First-principles data

crystal & space group & system & functional & remark & result & measured \\
\hline
AlInGaPSb2 & P21 & Pb substituting for Ga, 1 in 4 & mBJ & - & calculated widest gap near the Fermi level 0.211 eV; calculated gap between filled and empty levels 0.000 eV & - \\
Cd2STe & R3m & (11-20) surface, 8.9 Å film & rSCAN & - & calculated smallest direct gap 1.705 eV & - \\
ZrTiH2 & Pmmm & Hf substituting for Ti, 1 in 8 & GGA-PBEsol & - & density of states within about 0.4 eV of the Fermi level 0.598 states/eV per atom & - \\
Mn$_{5}$O$_{8}$ & C2/m & - & HSE06 hybrid DFT & doubtful: this method may have relaxed the cell to another structure than the given one & calculated widest gap near the Fermi level 1.160 eV; calculated gap between filled and empty levels 1.160 eV; largest spin moment on one atom 3.913 μB & ordered moment 3.8 μB (for Mn, 9 K, neutron powder diffraction) \\
ZrTaCN & R3m & neutral N monovacancy (VN), 28-atom cell & GGA-PBE & - & density of states within about 0.4 eV of the Fermi level 0.336 states/eV per atom & - \\
β-LiPb & Pm$\bar{3}$m & (110) slab, 12.6 Å film & GGA-PBEsol & - & work function 3.81 eV & - \\
TiPt$_{2}$PdSi$_{4}$ & Pm & - & LAK & - & density of states within about 0.4 eV of the Fermi level 0.430 states/eV per atom & - \\
CaIn$_{2}$O$_{4}$ & I4$_{1}$/amd & - & PBE0 & - & calculated widest gap near the Fermi level 4.325 eV; calculated gap between filled and empty levels 4.325 eV & CaIn2O4 (orthorhombic, Pnma): band gap 3.88 eV (powder, diffuse reflectance) \\
CaHfO$_{2}$Te & I4mm & - & GGA-PBE & - & volume 17.9 Å³/atom & - \\
zinc-blende InN & - & - & PET-OMat-S (machine-learned potential) & - & bulk modulus 120 GPa & InN (wurtzite, P63mc): bulk modulus 140 GPa (300 K, adiabatic, derived from measured elastic constants) \\
ZrNbO$_{4}$ & P$\bar{4}$m2 & - & GGA-PBEsol & doubtful & density of states within about 0.4 eV of the Fermi level 0.503 states/eV per atom & - \\
Cs2ReCl6 & Fm-3m & neutral Cs vacancy, 36-atom cell & r2SCAN meta-GGA & - & mean outward shift of the defect site's first shell of neighbours 0.024 Å; largest shift of a host atom 0.034 Å & - \\
Ga2ScAl3B2N8 & Cm & - & GGA-PBE & - & mean electron effective mass 0.76 m_e & - \\
Sr$_{3}$Hg$_{2}$ & P4/mbm & (100) slab, 4.6 Å film & GGA-PBE & - & surface energy 0.48 J/m2 & - \\
MnP-type NiSi & Pnma & Ga substituting for Si, 1 in 16 & GGA-PBE & - & lattice constant a 5.220 Å; lattice constant b 3.327 Å; lattice constant c 5.670 Å; mean distance from the doped site to its 8 nearest neighbours 2.502 Å; change in volume per atom 0.764 % & - \\
CoSi2 & - & (111) film, about 12 Å thick, with Cu for the outermost Si & GGA-PBE & - & work function 4.58 eV & - \\
Li$_{5}$Sn$_{2}$ & R$\bar{3}$m & neutral Li monovacancy (VLi) (next to 5 Li and 3 Sn), 28-atom cell & PBE+D3(BJ) & - & density of states within about 0.4 eV of the Fermi level 0.187 states/eV per atom & - \\
C15 HfV$_{2}$ & Fd$\bar{3}$m & Ta-for-vanadium substitution (Ta$_\text{V}$), 1 in 16 & r2SCAN meta-GGA & doubtful & density of states within about 0.4 eV of the Fermi level 1.598 states/eV per atom & - \\
Sr2TiNbO6 & I4/m & Y substituting for Sr, 12.5% Y & BLYP & - & density of states within about 0.4 eV of the Fermi level 0.262 states/eV per atom & - \\
hexagonal WC & P-6m2 & Se substituting for C, under -3% of biaxial strain in the (0001) plane, 1 in 18 & LAK & - & density of states within about 0.4 eV of the Fermi level 0.103 states/eV per atom & - \\
CoSn2 & I4/mcm & (101) surface, 4.1 Å film & GGA-PBE & - & work function 4.40 eV & - \\
Fe$_{4}$Co$_{3}$Pd & Im$\bar{3}$m & - & GGA-PBE & - & density of states within about 0.4 eV of the Fermi level 0.930 states/eV per atom; spin polarisation near the Fermi level -68.52 %; largest spin moment on one atom 2.735 μB & - \\
NiPd & - & film, in (110) orientation,, about 8 Å thick ({100} on the underlying cubic axes), with Cu for the outermost Ni & GGA-PBEsol & - & density of states within about 0.2 eV of the Fermi level 1.448 states/eV per atom; spin polarisation near the Fermi level -64.86 %; largest spin moment on one atom 0.783 μB & - \\
Re$_{2}$Ni$_{4}$GaAl & C2/m & - & PET-OMat-S (machine-learned potential) & - & formation energy -0.02 eV/atom & - \\
rock-salt YSb & Fm$\bar{3}$m & - & r2SCAN meta-GGA & - & longitudinal speed of sound in a polycrystal 4.487 km/s; transverse speed of sound in a polycrystal 2.631 km/s; elastic Debye temperature 279.8 K & - \\
Sn$_{3}$PbS$_{4}$ & Pm$\bar{3}$m & - & HSE06 hybrid DFT & - & calculated band gap 0.00 eV & - \\
Mo3Co3Ge2Si2 & Pm & - & PET-OMat-S (machine-learned potential) & - & bulk modulus 188 GPa & - \\
Cu$_{3}$SbSe$_{4}$ & Fmm2 & - & MS2 & - & density of states within about 0.4 eV of the Fermi level 0.313 states/eV per atom & - \\
ordered Sn$_{0.25}$Ge$_{0.75}$ & R3m & (11$\bar{2}$0) slab, 8.3 Å film, hydrogen-capped & r2SCAN+rVV10 & - & ionization energy 4.61 eV & - \\
TaOs$_{2}$Al & Fm$\bar{3}$m & (110) slab, 8.7 Å film & GGA-PBEsol & - & calculated band gap 0.00 eV & - \\
delta-GaSe & - & atomically thin sheet, 2 layers & PBE+D3 & - & ionization energy 5.44 eV & GaSe (P-6m2): ionisation energy 5.4 eV (ultraviolet photoemission in ultrahigh vacuum) \\
corundum-type In$_{2}$O$_{3}$ & R$\bar{3}$c & - & MACE-MPA-0+D3(BJ) (machine-learned potential) & - & volume 13.0 Å³/atom & volume 12.61 Å³/atom (diffraction) \\